formula & symmetry & case & expt. & functional & remark & result \\
\hline
ZrTiO4 & C2/m & - & - & DFT (PBEsol) & - & shortest interatomic contact 1.820 Å \\
HfPtSe2Te2 & - & Zr_{Hf} in a sheet, 1 out of 6 & - & DFT (PBEsol) & - & density of electronic states g(E) within roughly 0.4 eV on either side of the Fermi level 0.259 states/eV per atom \\
trigonal antimony triiodide & - & Ge_{Sb}, -0.5% biaxial strain in the (0001) plane, 1/8 doping & - & PBEsol+D3 & - & net spin magnetic moment per cell 0.956 μB; maximum spin magnetic moment on a single atom 0.124 μB \\
tellurium-I & - & neutral Va_{Te}, 27 atoms per supercell, pure elements as reference & Te (P3121): vacancy formation energy = 0.8 eV (single crystal, approximate, from quenched-in acceptor concentration attributed to vacancies, quenching) & PBE+D3 & doubtful: it includes the strain energy of another functional's geometry & E_form 0.83 eV \\
ordered Ga0.6Al0.4As(100) surface & Imm2 & film 6.1 angstroms in thickness & Ga0.6Al0.4As (alloy, F-43m): band gap = 1.92 eV (film, 296 K, band-edge photoluminescence peak energy, composition by AES) & DFT (PBE) & - & theoretical lowest direct bandgap 0.634 eV \\
Si2CGe(100) surface & Pmn21 & film 6.7 angstroms in thickness & - & DFT (r2SCAN) & doubtful: it includes the strain energy of another functional's geometry & E_surf 0.78 J/m^2 \\
cubic strontium titanate & Pm-3m & F_{O}, 1 out of 24 & - & DFT (PBEsol) & - & unit-cell edge length a 3.898 Å; mean distance between the dopant and its 2 nearest neighbours 2.057 Å; volume change per atom 0.529 % \\
In2GaAs3 & Cm & under -1% of biaxial strain in the (001) plane & - & DFT (PBE) & - & theoretical E_LUMO − E_HOMO 0.000 eV \\
ruthenium ditelluride (RuTe2) & - & slab model of the (010) surface, thickness of about 13 Å, with substitution of the outermost Te by Se & - & rev-vdW-DF2 & - & CBM depth below vacuum 4.91 eV \\
ordered Sn0.875Si0.125 & I-42m & - & - & PET-OMAD-S (machine-learned potential) & - & E_f 0.06 eV per atom \\
HfIr3CoRh2As4 & Pm & - & - & DFT (r2SCAN) & doubtful: it includes the strain energy of another functional's geometry & enthalpy of mixing ΔH_mix from the Amm2 end members HfIr3Rh3As4 and HfIr3Co3As4 9.026 meV atom⁻¹ \\
PbGe2C(11-20) surface & P-6m2 & film 3.9 angstroms in thickness & - & DFT (PBE) & - & density of electronic states g(E) within roughly 0.2 eV on either side of the Fermi level 0.575 states/eV per atom \\
WSSe & R3m & - & WSSe (R3m): optical gap = 1.77 eV (film, 1 layer, 295 K, micro-photoluminescence peak) & PW91 & - & theoretical energy band gap 0.82 eV \\
ordered Sn0.1Ge0.7Si0.2 & Cm & neutral Ge_{Sn}, 40-atom simulation cell & - & GFN1-xTB (tight binding) & - & density of electronic states g(E) within roughly 0.4 eV on either side of the Fermi level 0.075 states/eV per atom \\
In3As2Sb & I-4m2 & Se substituting for Sb, 1 in 5 & - & SevenNet-0+D3(BJ) (machine-learned potential) & - & substitutional energy -0.76 eV \\
SrPdCdGa2(110) surface & P4/nmm & film 8.8 angstroms in thickness & - & DFT (PBEsol) & doubtful & density of electronic states g(E) within roughly 0.2 eV on either side of the Fermi level 0.446 states/eV per atom \\
ordered In0.5Ga0.5S0.5Se0.5 & - & As_{S} in a sheet, 1 out of 9 & - & DFT (PBE) & - & maximum spin magnetic moment on a single atom 0.437 μB \\
δ-tungsten mononitride(11-20) surface & P-6m2 & film 7.1 angstroms in thickness & - & DFT (PBE) & doubtful: it includes the strain energy of another functional's geometry & E_surf 1.82 J/m^2 \\
gallium (Ga) & Cmce & (100) facet, film 9.1 angstroms in thickness & Ga (Cmce): mean surface energy = 0.77 J/m² (293 K) & DFT (PBEsol) & - & E_surf 0.64 J/m^2 \\
MnFeSSe & Pmm2 & - & - & vdW-DF-cx & - & theoretical energy band gap 0.00 eV \\
ferroelectric LiTaO3 & R3c & (11-20) surface, 10.3 Å film & - & PBE0@PBE & - & CBM depth below vacuum 2.34 eV \\
Se & Pm-3m & S substituting for Se, 1 in 64 & - & DFT (r2SCAN) & - & unit-cell edge length a 2.811 Å; mean distance between the dopant and its 6 nearest neighbours 2.773 Å; volume change per atom -0.346 % \\
titanium hydride (TiH2) & - & slab model of the (111) surface, thickness ≈ 10 Å & - & DFT (PBE) & - & work function 4.16 eV \\
ordered Cd0.5Zn0.5SnO3 & R3 & - & - & AM05 & - & theoretical energy band gap 1.10 eV \\
fcc gold(111) surface & - & film 4.7 angstroms in thickness & Au (fcc, Fm-3m): mean surface energy = 1.4 J/m² & r²SCAN+D3(BJ) & doubtful: it includes the strain energy of another functional's geometry & E_surf 1.18 J/m^2 \\
Ni2GeSi & Pmm2 & (110) surface, 4.6 Å film & - & DFT (LDA) & - & E_surf 1.17 J/m^2 \\
ordered Mg0.5Zn0.5Sn0.5Ge0.5N2 & P1 & - & - & DFT (PBE) & - & electron effective mass m* 0.15 mₑ \\
LiRh2Si2 & P4/mbm & In substituting for Si, 1 in 12 & - & PET-OMAD-S (machine-learned potential) & - & substitutional energy 1.33 eV \\
CsCl-type cesium bromide(110) surface & - & film 15.0 angstroms in thickness & - & HSE06@PBE & - & CBM depth below vacuum 0.98 eV \\
ordered ZnS0.2Se0.4Te0.4(11-20) surface & R3m & film 4.1 angstroms in thickness & - & DFT (PBE) & - & E_surf 0.17 J/m^2 \\
AuSn4(110) surface & Ccce & film 11.4 angstroms in thickness & - & DFT (LDA) & - & theoretical energy band gap 0.00 eV \\
ordered HfS0.5SeTe0.5 & P3m1 & I_{Se} (site 2 of 2), with 25% iodine & - & PBE+D3(BJ) & - & density of electronic states g(E) within roughly 0.4 eV on either side of the Fermi level 0.274 states/eV per atom \\